We ran r2SCAN+U on triclinic Bi6FeNb3O18 (P1) and found that its single-crystal elastic constant C44 is 50.7 GPa, its single-crystal elastic constant C55 is 61.0 GPa, its single-crystal elastic constant C66 is 45.1 GPa, its single-crystal elastic constant C14 is -2.5 GPa, its single-crystal elastic constant C15 is -3.3 GPa and its single-crystal elastic constant C16 is 3.6 GPa.

When monoclinic Cl6SnTiTl (C2/c) is calculated with r2SCAN+U+rVV10, the net magnetization is 0.11 μB/atom.

When rhombohedral In3Na3O8Tc (R-3m) is calculated with HSE, the calculated min. direct gap is 2.93 eV.

When tetragonal CCaCr (P4/nmm) is calculated with r2SCAN+rVV10, the Cr–C nearest-neighbor distance is 2.06 Å and the Ca–C nearest-neighbor distance is 2.73 Å.

We ran r2SCAN+rVV10 on Cs2MnNbSe4 (Fddd) and found that its average Bader volume per Cs atom is 39.4 Å³, its average Bader volume per Mn atom is 14.8 Å³, its average Bader volume per Nb atom is 16.2 Å³ and its average Bader volume per Se atom is 40.6 Å³.

We ran r²SCAN on LiBa3TcO6 (C2/c) and found that its average Bader volume per Li atom is 3.7 Å³, its average Bader volume per Ba atom is 23.2 Å³, its average Bader volume per Tc atom is 9.6 Å³ and its average Bader volume per O atom is 14.8 Å³.

When cubic CaLaPdPt (F-43m) is calculated with r²SCAN, the calculated band gap is 0.00 eV.

When orthorhombic In4MgNi2Y (Amm2) is calculated with r²SCAN, the reflectance at a wavelength of 450 nm is 55 %, the reflectance at a wavelength of 550 nm is 55 %, the reflectance at a wavelength of 633 nm is 53 % and the reflectance at a wavelength of 650 nm is 53 %.

When orthorhombic MgY (Cmmm) is calculated with r²SCAN, the distance between nearest magnesium atoms is 3.18 Å and the Y–Mg nearest-neighbor distance is 3.18 Å.

When triclinic C22H22CuN8O4 (P-1) is calculated with r2SCAN+rVV10, the average Bader charge of Cu is 1.11 e, the average Bader charge of C is 0.46 e, the average Bader charge of O is -1.15 e, the average Bader charge of N is -1.06 e and the average Bader charge of H is 0.09 e.

We ran r2SCAN+U on Na2Cr(AsO4)(CO3) (P21/m) and found that its per-atom electron population of the occupied As(4p) states is 1.2, its occupied As 4p band centre relative to the VBM is -5.27 eV, its per-atom electron population of the occupied O(2p) states is 4.9 and its occupied O 2p band centre relative to the VBM is -3.12 eV.

When orthorhombic Ge2Si2Ti5 (Cmce) is calculated with r²SCAN, the average Bader charge of Ti is 1.26 e, the average Bader charge of Ge is -1.53 e and the average Bader charge of Si is -1.61 e.

We ran HSE on cubic CoO4Sc2 (Fd-3m) and found that its calculated min. direct gap is 4.79 eV.

We ran r²SCAN on tetragonal AuCu2GaSe4 (I-42m) and found that its magnitude of the Ga quadrupole coupling constant is 5.69 MHz, its highest ν_NQR(Ga) is 2.85 MHz, its selenium electric field gradient (Vzz) is -10.9 ×10²¹ V/m² and its ηQ(Se) is 0.79.

We ran r2SCAN+U on TlNpTiCl6 (P-31c) and found that its Ti–Cl nearest-neighbor distance is 2.58 Å, its Np–Cl nearest-neighbor distance is 2.76 Å and its Tl–Cl nearest-neighbor distance is 3.21 Å.

We ran r²SCAN on BeSnAsP (Cc) and found that its energy separation between the two highest valence bands is 0.02 eV.

As measured, FePO4 (Pbca) has a volume of 15.67 Å³/atom (295 K, diffraction). When orthorhombic iron phosphate (Pbca) is calculated with r2SCAN+U, the volume is 15.9 A^3/atom.

When orthorhombic AlCa2Ir2Zn (Ibam) is calculated with r²SCAN, the per-atom electron population of the occupied Ir(5d) states is 8.7, the DOS-weighted average of E − EF over occupied Ir 5d states is -2.14 eV, the per-atom electron population of the occupied Zn(3d) states is 10, the DOS-weighted average of E − EF over occupied Zn 3d states is -7.06 eV, the per-atom electron population of the occupied Al(3p) states is 2.2 and the DOS-weighted average of E − EF over occupied Al 3p states is -4.00 eV.

When orthorhombic CaCoIn4 (Pmma) is calculated with r²SCAN, the K0 is 57 GPa.

We ran r2SCAN+U on monoclinic Cr2O4Sr (P21/m) and found that its b-axis electron effective mass is 0.38 m_e and its electron effective mass along a is 5.9 m_e.

When AcMgGeCl (R-3m) is calculated with r2SCAN+rVV10, the hole effective mass in the ab plane is 1.5 m_e and the c-axis hole effective mass is 4.9 m_e.

We ran r²SCAN on tetragonal CaNiP2Ru (I-4m2) and found that its Ni–P nearest-neighbor distance is 2.32 Å, its Ru–P nearest-neighbor distance is 2.32 Å and its Ca–P nearest-neighbor distance is 3.02 Å.

When monoclinic Ac2BiK3Se6 (C2/m) is calculated with r2SCAN+rVV10, the average Bader volume per K atom is 22.0 Å³, the average Bader volume per Bi atom is 24.6 Å³, the average Bader volume per Ac atom is 26.0 Å³ and the average Bader volume per Se atom is 41.5 Å³.

When Ba2CaCuMn2F14 (C2/c) is calculated with r2SCAN+U shifted to the HSE06 gap, the long-wavelength limit of the optical refractive index n∞ is 1.55, the high-frequency dielectric constant is 2.41, the index of refraction at 589 nm is 1.57, the long-wavelength birefringence is 0.037, the Δn at 589 nm is 0.037 and the Abbe value is 48.